Computed values

Q: What does r2SCAN+rVV10 give for BiInSe3 (space group R3m)?
A: The V/N is 27 Å³/atom.

Task: estimate the GGA-PBEsol result for NaLiGa2Se4 (space group I-4).
Answer: V/N 25 Å³/atom

Q: What does DFT-LDA give for YSbV2O8 (space group P2)?
A: The V/N is 14 Å³/atom.

Q: What does AM05+U give for ordered Cd0.5Mg0.5S (space group R3m)?
A: The V/N is 24 Å³/atom.

Q: What does GGA-PBEsol give for BaTiN2 (space group I-42d) (under an applied pressure of 20 GPa)?
A: The V/N is 14 Å³/atom.

Q: What does MACE-MPA-0 (machine-learned potential) give for CaAuO2 (space group C2/m)?
A: The V/N is 15 Å³/atom.

Q: What does r2SCAN+D3(BJ) give for 1T-GeS2 (space group P-3m1)?
A: The V/N is 20 Å³/atom.
Measurements on GeS2 (I-42d) find a volume of 22.88 Å³/atom (diffraction).

Q: What does TPSS give for Ti3W3Al2C4 (space group P3m1)?
A: The V/N is 12 Å³/atom.

Q: What does GGA-PBEsol give for Y2CoGa3 (space group Cm)?
A: The V/N is 18 Å³/atom.

Q: What does r²SCAN give for PbAg2Se2 (space group P-3m1)?
A: The V/N is 25 Å³/atom.

Q: What does GGA-PBEsol give for Cd2Mg5O7 (space group R3m)?
A: The V/N is 13 Å³/atom.

Q: What does r2SCAN+D3(BJ) give for ordered GaTe0.5S0.5 (space group P63mc)?
A: The V/N is 26 Å³/atom.

Q: What does r²SCAN give for TiRhSi (space group P63/mmc)?
A: The V/N is 14 Å³/atom.

Task: estimate the PET-OMAD-S+D3(BJ) (machine-learned potential) result for β-mercury(II) sulfide.
Answer: V/N 25 Å³/atom
Experimentally, it has a volume of 25.05 Å³/atom (diffraction).

Q: What does r²SCAN give for chalcopyrite CGSe (space group I-42d) (under biaxial strain of +2.25% in the (110) plane)?
A: The V/N is 22 Å³/atom.
Measurements on unstrained CuGaSe2 (I-42d) find a volume of 21.76 Å³/atom (293 K, diffraction).

Q: What does HSE give for Sr2Ir2GaGe (space group P4mm)?
A: The V/N is 23 Å³/atom.

Q: What does mBEEF give for BaHgSbH (space group P4/nmm)?
A: The V/N is 26 Å³/atom.

Task: estimate the GGA-PBEsol result for Ag2CdSnSe4 (space group Pm).
Answer: V/N 27 Å³/atom

Q: What does PET-OMAD-S+D3(BJ) (machine-learned potential) give for PNO (space group Cc)?
A: The V/N is 12 Å³/atom.

Q: What does PET-OMAD-S (machine-learned potential) give for ordered ScSb0.5P0.5 (space group P63/mmc)?
A: The V/N is 21 Å³/atom.

Task: estimate the r²SCAN result for Ba4MgCdBi4 (space group Cm).
Answer: V/N 40 Å³/atom

Q: What does r²SCAN give for Be2PN3 (space group Cmc21) (uniaxial [001] strain of +0.75%)?
A: The V/N is 8 Å³/atom.

Q: What does DFT-LDA give for ordered Cd0.25Zn0.75Te (space group Pmm2)?
A: The V/N is 29 Å³/atom.

Q: What does rev-vdW-DF2 give for Ta4Pd5Au (space group Cmmm)?
A: The V/N is 16 Å³/atom.

Q: What does MACE-MPA-0 (machine-learned potential) give for Ca2Au3Si (space group R-3m)?
A: The V/N is 21 Å³/atom.

Task: estimate the WC result for CaLa2Hg3 (space group P4/mmm).
Answer: V/N 27 Å³/atom

Task: estimate the MACE-MPA-0 (machine-learned potential) result for Tl2HgSiSe4 (space group I-42m).
Answer: V/N 29 Å³/atom

Q: What does GGA-PBEsol give for KLuIn2Br6 (space group R3)?
A: The V/N is 36 Å³/atom.

Q: What does r²SCAN give for AgCu (space group Pm-3m)?
A: The V/N is 14 Å³/atom.

Q: What does GGA-PBEsol give for ordered Mg0.75Zn0.25Se (space group Amm2)?
A: The V/N is 26 Å³/atom.

Q: What does r²SCAN give for WAlO4 (space group C2/m) (under biaxial strain of +1% in the (010) plane)?
A: The V/N is 10 Å³/atom.
Experimentally, unstrained WAlO4 (C2/m) has a volume of 9.78 Å³/atom (diffraction).

Q: What does MS-B86bl give for Cs6OPo2 (space group P-3m1)?
A: The V/N is 49 Å³/atom.